First-principles data

Within r²SCAN+U+rVV10, FrFeBr4 (P21/c) is found to have a volume of 35.6 Å³/atom.
Within r²SCAN+rVV10, C6H4ClNO3 (P21/c) is found to have a volume of 10.4 Å³/atom. Measurements on it find a volume of 11.22 Å³/atom (293 K, diffraction).
AgZn3 (Pmmn) was studied in DFT (r2SCAN), where its volume equals 14.8 Å³/atom.
Sr2UNpS6 (P21/c) was studied in r²SCAN+rVV10, where its volume equals 26.1 Å³/atom.
Within r²SCAN+rVV10, CsBS2 (R-3c) is found to have a volume of 29.8 Å³/atom.
BaPt2BiAs (P21/m) was studied in DFT (r2SCAN), where its volume equals 24.9 Å³/atom.
Within DFT (r2SCAN), CsTl2Cu2F7 (Immm) is found to have a volume of 16.3 Å³/atom.
Sr3Ca (I4/mmm) was studied in DFT (r2SCAN), where its volume equals 53.2 Å³/atom.
Cs2NaCuCl6 (Fm-3m) was studied in r²SCAN+rVV10, where its volume equals 26.5 Å³/atom.
Within DFT (r2SCAN), LiTmNiSn (F-43m) is found to have a volume of 16.7 Å³/atom.
Within DFT (r2SCAN), MoCr2C (Cmcm) is found to have a volume of 10.5 Å³/atom.
Cs3Ac2ScS6 (C2/m) was studied in r²SCAN+rVV10, where its volume equals 31.5 Å³/atom.
Within DFT (r2SCAN), PuRuB4 (Pbam) is found to have a volume of 10.3 Å³/atom.
Within r²SCAN+rVV10, Sr2CdBiAs (Cmc21) is found to have a volume of 31.2 Å³/atom.
SnBi2Se (P21/m) was studied in r²SCAN+rVV10, where its volume equals 31.1 Å³/atom.
Within DFT (r2SCAN), Ba2In7Sn (P-4m2) is found to have a volume of 30.8 Å³/atom.
Within r²SCAN+rVV10, ZrF4·3H2O (P-1) is found to have a volume of 8.9 Å³/atom. Experimentally, it has a volume of 9.37 Å³/atom (diffraction).
Within DFT (r2SCAN), Eu2Sc2Sn2O (I4/mmm) is found to have a volume of 24.2 Å³/atom.
Ni5O8 (R-3m) was studied in r²SCAN+U, where its volume equals 10.2 Å³/atom.
Within DFT (r2SCAN), La3Au3Zn8 (C2/m) is found to have a volume of 19.7 Å³/atom.
Sc2Rh3Al (Cmmm) was studied in DFT (r2SCAN), where its volume equals 15.4 Å³/atom.
Ba2OIF (Cmme) was studied in r²SCAN+rVV10, where its volume equals 27.9 Å³/atom.
Within DFT (r2SCAN), Cs2RbIn9 (I-4m2) is found to have a volume of 35.5 Å³/atom.
TiNb3Ir4 (P4/mmm) was studied in DFT (r2SCAN), where its volume equals 15.6 Å³/atom.